crystal, symmetry, case, method, remark, result, experimental value
3R-tungsten disulphide, -, under 0.5 GPa pressure, PET-OMAD-S+D3(BJ) (machine-learned potential), -, lowest zone-center optical phonon frequency (negative if imaginary) 291.6 cm^-1, -
Si2CGe, "R3m, #160", -, DFT (PBE), -, total DOS at the Fermi energy 0.217 states/eV per atom; mean Fermi speed 7.153 10⁵ m/s, -
Sr2NiSn3O9, Fmm2, -, DFT (r2SCAN), -, magnetization M 0.13 μ_B/atom, -
niobium mononitride, "Fm-3m, #225", -, r2SCAN+SOC, -, bulk modulus 325 GPa, bulk modulus = 348 GPa
Ge2SSe, "P21/m, #11", "uniaxial ε_[010] = +1.5%, ε⊥ = 0", GW (G₀W₀@PBE), -, calculated bandgap energy 1.39 eV, "unstrained Ge2SSe (alloy, Pnma): band gap = 1.28 eV (optical absorption)"
MnFeCo2Ni4, "Pmm2, #25", [100] axis strained uniaxially by +2%, DFT (PBE), -, mean atomic volume 11.3 Å^3/atom, -
vanadium dihydride, "Fm-3m, #225", lattice parameters set to TiH2 values, DFT (PBEsol), "doubtful: the average over energy may be far from the value at the Fermi level itself, and can even change the other way", electronic density of states near the Fermi level (within about 0.2 eV) 0.562 states/eV per atom, -
InGa3S4, P3m1, -, PBE+D3(BJ), without LO-TO splitting, highest-frequency Γ mode without LO–TO splitting 345 cm^-1, -
HfIr3, Pm-3m, -, DFT (PBE), -, electronic density of states near the Fermi level (within about 0.2 eV) 0.721 states/eV per atom; mean Fermi speed 4.804 10⁵ m/s; G_VRH 157.2 GPa; aggregate Young's modulus Y (VRH) 397.3 GPa; C11 418.4 GPa; C12 210.5 GPa, -
W2S3Se, P-3m1, +2.4% biaxial strain in the (0001) plane, SevenNet-0+D3(BJ) (machine-learned potential), -, strain energy 16.90 meV atom⁻¹; avg. in-plane stress (+ = tension) 5.987 GPa, -
MgZnO2, Cmmm, -, DFT (r2SCAN), without LO-TO splitting, highest-frequency Γ mode without LO–TO splitting 602 cm^-1, -
Cs2Zn3N2Te, "P6/mmm, #191", -, MACE-MPA-0+D3(BJ) (machine-learned potential), -, C11 65.67 GPa; C12 55.23 GPa; C13 0.88 GPa; C33 48.68 GPa; C44 -6.71 GPa, -
SnCdO2, -, two-dimensional (2D) nanosheet, HSE06@PBE, -, calculated bandgap energy 2.56 eV, -
Au5Ag6Sb3, "P3m1, #156", -, DFT (PBE), -, calculated bandgap energy 0.00 eV, -
SnPbGe2, R3m, +1% uniaxial strain along [0001], RPBE, -, electronic density of states near the Fermi level (within about 0.2 eV) 0.148 states/eV per atom; strain energy 0.671 meV atom⁻¹; uniaxial tensile stress (negative in compression) 0.620 GPa, -
KNbH3, "Pm-3m, #221", "biaxial ε∥ = +2%, (111) plane", DFT (r2SCAN), -, calculated bandgap energy 0.00 eV, -